{"compound": "Ba2LaAg5Te6", "space_group": "C2/m", "method": "MACE-MPA-0 (machine-learned potential)", "E_form [eV per atom]": -0.89}
{"compound": "monoclinic Br6K2Sn", "method": "DFT-PBE", "E_form [eV per atom]": -1.29, "lab value": "formation enthalpy -1214 kJ/mol, or -1.398 eV per atom (at 298 K, by solution calorimetry)"}
{"compound": "AsGa", "method": "PBE+D3(BJ)", "E_form [eV per atom]": -0.32, "lab value": "formation enthalpy -71 kJ/mol (298 K)"}
{"compound": "Sb2Sn2Te5", "space_group": "P-1", "system": "39% unlike-species pairs, P-1 ordering", "method": "PET-MAD-S 1.6 (machine-learned potential)", "E_form [eV per atom]": -0.17}
{"compound": "SnPbS2", "space_group": "R-3m", "method": "DFT-PBE", "remark": "doubtful: it includes the strain energy of another functional's geometry", "E_form [eV per atom]": -0.46}
{"compound": "ordered Ge0.75Sn0.25", "space_group": "P-4m2", "method": "SevenNet-0 (machine-learned potential)", "E_form [eV per atom]": 0.03}
{"compound": "Ag2Ga2SSe3", "space_group": "P3m1", "method": "PBE+D3(BJ)", "E_form [eV per atom]": 0.00}
{"compound": "GeO6Sc2Ti", "space_group": "R3", "method": "DFT (LDA)", "E_form [eV per atom]": -3.21}
{"compound": "PdSSe", "space_group": "P21/c", "method": "DFT (LDA)", "remark": "doubtful: it includes the strain energy of another functional's geometry", "E_form [eV per atom]": -0.31}
{"compound": "AlRe3", "space_group": "Cmcm", "method": "DFT-PBEsol", "E_form [eV per atom]": 0.03}
{"compound": "Co2Th", "space_group": "Fd-3m", "method": "DFT-PBEsol", "E_form [eV per atom]": -0.24}
{"compound": "CuGeTe2", "space_group": "P4/mmm", "method": "DFT-PBEsol", "E_form [eV per atom]": 0.03}
{"compound": "Al3AsPSb", "space_group": "P3m1", "method": "RPBE", "E_form [eV per atom]": -0.40}
{"compound": "CdO6PtSr3", "space_group": "R-3c", "method": "DFT-PBE", "E_form [eV per atom]": -1.98}
{"compound": "MnCu3N", "space_group": "P4/mmm", "method": "DFT (LDA)", "remark": "not the ground state; doubtful: it includes the strain energy of another functional's geometry", "E_form [eV per atom]": 0.00}
{"compound": "AlBNSb", "space_group": "P3m1", "method": "DFT (LDA)", "E_form [eV per atom]": -0.33}
{"compound": "CoCuLa2Sb4", "space_group": "P-4m2", "method": "r2SCAN+rVV10", "remark": "doubtful: it includes the strain energy of another functional's geometry", "E_form [eV per atom]": -0.76}
{"compound": "WSTe", "space_group": "P3m1", "method": "r2SCAN+rVV10", "remark": "doubtful: it includes the strain energy of another functional's geometry", "E_form [eV per atom]": -0.23}
{"compound": "Co2MnNi", "space_group": "P4/mmm", "method": "MACE-MPA-0 (machine-learned potential)", "E_form [eV per atom]": -0.02}
{"compound": "CuPt-ordered In0.5Ga0.5Sb", "space_group": "R3m", "method": "MACE-MPA-0 (machine-learned potential)", "E_form [eV per atom]": -0.13}
{"compound": "SbFeSe3", "space_group": "R3c", "method": "DFT-PBEsol", "E_form [eV per atom]": -0.15}
{"compound": "TiNbO4", "space_group": "P-4m2", "method": "SevenNet-0 (machine-learned potential)", "E_form [eV per atom]": -2.65}
{"compound": "CeCuHSi", "space_group": "P-3m1", "method": "DFT-PBE", "E_form [eV per atom]": -0.55}
{"compound": "Al2InN6Sc3", "space_group": "P1", "system": "P1 ordering", "method": "LAK", "remark": "doubtful: it includes the strain energy of another functional's geometry", "E_form [eV per atom]": -1.36}